DFT results

[rev-vdW-DF2] B1 PbSe: modulus of rigidity (Hill average) = 28.66 GPa, Young's modulus (Voigt–Reuss–Hill average) = 72.25 GPa, elastic stiffness constant C11 = 129.8 GPa, elastic stiffness constant C12 = 10.49 GPa, elastic stiffness constant C44 = 16.69 GPa; vs experiment: shear modulus = 25.4 GPa, Young's modulus = 66.9 GPa (clausthalite), C11 = 123.7 GPa (300 K), C12 = 19 GPa (300 K), C44 = 15.9 GPa (rock salt, 298 K)